crystal & space group & system & functional & remark & result & experimental value \\
\hline
ilmenite-type CaSnO$_{3}$ & - & Bi replacing Sn (Bi$_{Sn}$), 1 of 8 replaced & HSE06 & doubtful & calculated largest E$_{g}$ near the Fermi energy 1.810 eV & undoped CaSnO3 (R-3): band gap 4.4 eV (powder, optical absorption) \\
TiSn$_{3}$SSe$_{7}$ & P3m1, no. 156 & - & HISS & - & calculated largest E$_{g}$ near the Fermi energy 1.104 eV; calculated HOMO-LUMO gap 1.104 eV & - \\